| Compound | Space group | System | Functional | Atomic volume [Å³/atom] | measured |
|---|---|---|---|---|---|
| Sr4As2ClBr | P2/m | +2% biaxial strain in the (100) plane | PET-MAD-S 1.6 (machine-learned potential) | 33.1 | - |
| Cd4SnSe5 (cadmium tin selenide) | I4/mmm | -1% uniaxial strain along [110] | PET-MAD-S 1.6 (machine-learned potential) | 23.6 | - |
| Mg2Lu3In intermetallic | P-3m1 | - | MACE-MPA-0 (machine-learned potential) | 25.5 | - |
| VTaNbIr | F-43m | - | PET-OMAD-S (machine-learned potential) | 15.3 | - |
| BaMgCu2V2O8 | P-3 | - | PET-OMAD-S (machine-learned potential) | 12.2 | - |
| NbTiS3Te | P3m1 | - | DFT (LDA) | 19.7 | - |
| CdHgTl2Cl2 (cadmium mercury thallium chloride) | P-4m2 | - | DFT (PBEsol) | 27.8 | - |
| Ti2NbWN2 (titanium niobium tungsten nitride) | P4mm | - | DFT (PBEsol) | 12.1 | - |
| ordered In0.4Ga0.6As | I-4m2 | - | DFT (r2SCAN) | 25.0 | - |
| Hf3PbO8 (hafnium lead oxide) | Immm | - | DFT (PBEsol) | 12.9 | - |
| TlBiF4 (thallium bismuth fluoride) | P4/mmm | - | DFT (r2SCAN) | 17.6 | - |
| ordered Si0.5Sn0.5 | P63mc | -1% biaxial strain in the (0001) plane | hybrid DFT (HSE06) | 26.7 | - |
| LaFBr2 | P63/mmc | +0.75% uniaxial strain along [11-20] | rVV10 | 27.0 | - |
| BeCd3S4 | I-42m | - | MS1 | 22.3 | - |
| ordered Mg0.75Hg0.25Se | Cmmm | - | SevenNet-0 (machine-learned potential) | 22.0 | - |
| AuSb2 (gold antimonide) | Pnnm | - | MS-B86bl | 26.1 | AuSb2 (Fm-3m): volume 24.57 Å³/atom (diffraction) |
| NiRhPt4Al6 intermetallic | I4/mmm | - | DFT (r2SCAN) | 14.0 | - |
| W3TaGeSi7 | P4mm | - | DFT (PBEsol) | 13.8 | - |
| TiV5W2 intermetallic | I4/mmm | - | r2SCAN+SOC | 14.3 | - |
| PdNi2Zn3 intermetallic | P4/mmm | - | DFT (r2SCAN) | 12.4 | - |
| LaRhP (lanthanum rhodium phosphide) | P-6m2 | - | DFT (PBEsol) | 20.1 | - |
| TiZnAl intermetallic | P-6m2 | - | hybrid DFT (HSE06) | 15.4 | - |
| ZrPtSe2Te2 | P3m1 | - | r2SCAN+rVV10 | 25.8 | - |
| AuB (gold boride) | P4/nmm | - | PET-OMAD-S (machine-learned potential) | 12.0 | - |
| Ag2Cu intermetallic | I4/mmm | - | DFT (LDA) | 14.4 | - |
| NaPSe2 | R-3m | - | DFT (PBEsol) | 21.1 | - |
| BiAlO3 | P4mm | at 20 GPa | mBEEF | 10.0 | - |
| zinc-blende Sn0.5Ge0.5 | - | +3% biaxial strain in the (001) plane | DFT (PBEsol) | 29.5 | - |
| CdSiPBi | I212121 | -1.2% uniaxial strain along [010] | AM05 | 26.3 | - |
| Ta4RhCu intermetallic | Cmmm | - | r2SCAN+SOC | 16.5 | - |
| HgMg4Se2Te3 | R3m | - | SevenNet-0 (machine-learned potential) | 31.8 | - |
| Sr2HgO3 | R-3m | - | hybrid DFT (HSE06) | 19.2 | - |